Simulation summary

| formula | symmetry | case | method | remark | result | experimental value |
|---|---|---|---|---|---|---|
| tetragonal lanthanum carbide | I4/mmm, tetragonal | - | PBEsol | - | volume 16.5 Å³/atom | volume = 16.95 Å³/atom (diffraction) |
| Pd2CaGe2 | I4/mmm, tetragonal | (100) facet, 6.5 Å thick layer | optB88-vdW | - | density of states within about 0.2 eV of the Fermi level 0.578 states/eV per atom | - |
| MgGeCS | Pmm2, orthorhombic | - | r2SCAN | doubtful | hole mass (harmonic mean over directions) 0.781 m_e | - |
| NiFe2 | P-3m1, trigonal | - | PET-OMat-S (machine-learned potential) | - | volume 11.4 Å³/atom | - |
| Ni3FeB2 | Fmm2, orthorhombic | - | PBEsol | not the ground state | density of states within about 0.2 eV of the Fermi level 0.788 states/eV per atom; spin polarisation near the Fermi level -25.98 %; largest spin moment on one atom 1.629 μB | - |
| cubic argentous oxide | Pn-3m, cubic | (111) facet, 10.9 Å thick layer | SevenNet-l3i5 (machine-learned potential) | - | surface energy 0.43 J/m2 | - |
| ordered CrP0.5As0.5 | Pmn21, orthorhombic | (100) facet, 6.2 Å thick layer | PW91 | doubtful: it includes the strain energy of another functional's geometry | surface energy 1.80 J/m2 | - |
| PbSbAsO6 | P312, trigonal | - | PBEsol | - | volume 13.7 Å³/atom | - |